DFT results

stannite Cu2FeSnS4, under uniaxial strain of +4.5% in the [110] direction | LDA | volume 18.9 Å³ per atom [observed: unstrained Cu2FeSnS4 (I-42m): volume = 19.91 Å³/atom (diffraction)]
LaLuO3 (P3m1) | GGA-PBEsol | bulk modulus 137 GPa
RhNiAl2 (P4/mmm), -2.4% biaxial strain in the (001) plane | GGA-PBEsol (remark: without LO-TO splitting) | top optical phonon 387 cm⁻¹
GaAl2BN4 (Cm) | r2SCAN+rVV10 | mean electron mass 0.38 electron masses
SnVS2Te2 (P-6m2) | PBE+D3(BJ) | density of states within about 0.2 eV of the Fermi level 0.304 states/eV per atom | spin polarisation near the Fermi level -18.09 % | largest spin moment on one atom 0.837 μB
MnSiSb2 (P3m1) | LDA | calculated band gap 0.00 eV
YGa3 (Pm-3m) | GGA-PBE | density of states within about 0.2 eV of the Fermi level 0.409 states/eV per atom | mean Fermi velocity 7.626 10⁵ m/s | Drude plasma energy (mean over directions) 6.977 eV | resistivity times mean free path, ρλ (mean over directions) 9.353 10⁻¹⁶ Ω m²
Cu2NiSn (Cmcm), biaxially strained by -0.5% in the (001) plane | GGA-PBE | density of states within about 0.2 eV of the Fermi level 0.457 states/eV per atom | energy relative to the unstrained cell 0.510 meV/atom | mean in-plane stress, positive in tension -0.958 GPa